DFT results

Calculations on the trigonal Ge2SiC (11-20) surface [#156] (5.3 Å film) with r²SCAN (remark: doubtful: so small a gap may close between the k-points) yield a theoretical band gap of 0.08 eV. With PBE, we obtain for a film with its surfaces parallel to the (11-20) planes of CaSi2 (about 10 Å thick, with Ba for the outermost Ca) a theoretical band gap of 0.00 eV. With PBE, we obtain for a film with its surfaces parallel to the (010) planes of CoCuSi2 (about 12 Å thick (on the ordered crystal's own axes), with Li for the outermost Cu) a theoretical band gap of 0.00 eV. Calculations on the B19 MoIr (110) surface [#51] (10.6 Å film) with LDA yield a theoretical band gap of 0.00 eV. In experiments on bulk MoIr (Pmma), the band gap is 0 eV (a metal, no gap). With rev-vdW-DF2, we obtain for the FeB-type HfSi (100) surface (3.4 Å film) a theoretical band gap of 0.00 eV. With HSE06@PBE, we obtain for wurtzite InP [#186] a theoretical band gap of 1.33 eV. In the lab, InP (P63mc) shows a band gap of 1.42 eV (nanostructure, 300 K, photoluminescence). Calculations on monoclinic ordered Hg0.125Zn0.875S [#6] with GLLB-SC yield a theoretical band gap of 2.59 eV. Calculations on tetragonal ordered AgBr0.5Cl0.5 [#123] with HSE06@PBE yield a theoretical band gap of 1.92 eV. With PBEsol, we obtain for the tetragonal La2Pd2Cd (101) surface [#127] (3.5 Å film) a theoretical band gap of 0.00 eV. With LDA (VWN), we obtain for TiTaRu2 [Fm-3m] a theoretical band gap of 0.00 eV. With HSE06@PBE, we obtain for the rhombohedral BiGaO3 (11-20) surface [#161] (11.0 Å film) a theoretical band gap of 3.58 eV. Calculations on Y2TiAlN4 [P-42m] with r²SCAN yield a theoretical band gap of 0.00 eV.